DFT results

| Compound | Space group | Case | Functional | Remark | top zone-centre optical mode [cm^-1] | experiment |
|---|---|---|---|---|---|---|
| CaF2 | P42/mnm | - | GGA-PBEsol | without LO-TO splitting | 428 | CaF2 (fluorite, Fm-3m): highest zone-centre phonon = 320 cm⁻¹ (Raman spectroscopy) |
| PtCs2F2Br2 | Pmm2, orthorhombic | - | SevenNet-0 (machine-learned potential) | without LO-TO splitting | 415 | - |
| Sn2ZrS4Se2 | P3m1, trigonal | +3% [11-20] uniaxial strain | r²SCAN+D3(BJ) | without LO-TO splitting | 342 | - |
| Ga2PN | P4/mmm, tetragonal | (001) biaxial strain, ε = +1.2% | r²SCAN | without LO-TO splitting | 412 | - |
| SnInCaH | P3m1, trigonal | - | GGA-PBEsol | without LO-TO splitting | 1163 | - |
| FeCr3W2 | Amm2, orthorhombic | - | r²SCAN | without LO-TO splitting | 325 | - |
| GaHf2Sb3 | P-4m2, tetragonal | pressure: 1.5 GPa | GGA-PBEsol | without LO-TO splitting | 207 | - |
| Mg5InAl | P4/mmm | - | GGA-PBEsol | without LO-TO splitting | 300 | - |